Simulation summary

Rb2NaAlF6 (Fm-3m), on the lattice of K2NaAlF6 by DFT-PBEsol → computed band gap 7.60 eV
GeSi₂C₃ (P3m1) by HSE06+D3(BJ) → computed band gap 2.17 eV
InGa₂Sb₃ (Imm2), +2% equibiaxial strain in (001) by PBE+D3(BJ) → computed band gap 0.00 eV
VNbO₄ (Cmmm), -2% equibiaxial strain in (100) by DFT-PBE → computed band gap 0.00 eV
CdF₂ (P3̄m1) by HSE06@PBE → computed band gap 4.50 eV [experimental value: CdF2 (cubic fluorite, Fm-3m): band gap = 8.0 eV]
Sb₄Se₃Te₃ (Pm) by PBE+D3(BJ) → computed band gap 0.28 eV [experimental value: Sb2Se1.5Te1.5 (alloy): optical gap = 0.09 eV (optical properties)]
beta-HGaO2 (Pmn21) by HSE06@PBE → computed band gap 5.03 eV [experimental value: HGaO2 (Pnma): band gap = 4.9 eV (nanostructure, UV-vis absorption)]
SnSSe (P3̄m1), +1% equibiaxial strain in (0001) by GW (G0W0@PBE) → computed band gap 1.26 eV [experimental value: SnSSe (alloy, P-3m1): band gap = 1.59 eV (nanostructure, diffuse reflectance)]
InGaS₃, nanosheet by DFT-PBE → computed band gap 0.92 eV
WMoSe2Te2 (P-6m2) by hybrid DFT (HSE06) → computed band gap 0.86 eV
CsNbF₆ (R3̄), uniaxial strain ε = -1% along [0001] by GW (G0W0@PBE) → computed band gap 9.60 eV
Pr (Fm3̄m) by DFT-PBEsol → computed band gap 0.00 eV [experimental value: Pr (P63/mmc): band gap = 0 eV (a metal, no gap)]
LiCu3Si2 (P-3m1) by DFT-PBEsol → computed band gap 0.00 eV
Cd2SSe (P3m1) by DFT-PBEsol → computed band gap 0.63 eV
MoOS (P4/nmm), on the lattice of ZrOS by HSE06+D3(BJ) → computed band gap 0.00 eV
SiGe (P3̄m1), uniaxial strain ε = -1.5% along [0001] by DFT (LDA) → computed band gap 0.46 eV [experimental value: Si0.5Ge0.5 (alloy, amorphous): optical gap = 1.45 eV (film, hydrogenated a-Si,Ge:H, about 50 at.% Ge, glow discharge, Tauc plot)]